DFT results

| compound | symmetry | case | theory | remark | maximum zone-center phonon frequency (no LO-TO splitting) [cm^-1] | experiment |
|---|---|---|---|---|---|---|
| Co1 Ir1 Pt1 Ti1 | Pmmm, no. 47 | - | HSE | without LO-TO splitting | 262 | - |
| Ga3 Pt1 Sc2 | P3m1, no. 156 | - | GGA-PBEsol | without LO-TO splitting | 254 | - |
| O2 Sr1 | Cmcm, no. 63 | - | GGA-PBEsol | without LO-TO splitting | 898 | O2 Sr1 (I4/mmm): highest zone-centre phonon 865 cm⁻¹ (powder, Raman) |
| S1 Se1 Te2 Zr2 | P3m1, no. 156 | - | r²SCAN+rVV10 | without LO-TO splitting | 291 | - |
| Ba1 Ge1 Ir1 | P4/nmm, no. 129 | biaxially strained by +3% in the (001) plane | GGA-PBEsol | without LO-TO splitting | 217 | - |
| Cs1 Cu1 Se1 | Cmcm, no. 63 | ε_[100] = +1.2%, uniaxial | GGA-PBEsol | without LO-TO splitting | 339 | - |
| Al1 Fe1 Mn1 Mo1 | P4mm, no. 99 | ε_biax = +3.6% in the (100) plane, all other strains zero | GGA-PBEsol | without LO-TO splitting | 328 | - |
| P1 Pt1 Ru1 | F-43m, no. 216 | - | GGA-PBEsol | without LO-TO splitting | 327 | - |
| NaRa2O6Br | Fm-3m | - | HSE | without LO-TO splitting | 670 | - |
| Hf4 S5 Te3 | Pm, no. 6 | ε_[100] = +0.8%, uniaxial | rVV10 | without LO-TO splitting | 300 | - |
| I6 Na2 Pt1 | R-3, no. 148 | uniaxially strained by +3% along [11-20], zero transverse strain | rVV10 | without LO-TO splitting | 162 | - |
| In1 Ni3 Sn2 | P6/mmm, no. 191 | biaxially strained by +1.5% in the (0001) plane | HSE | without LO-TO splitting | 249 | - |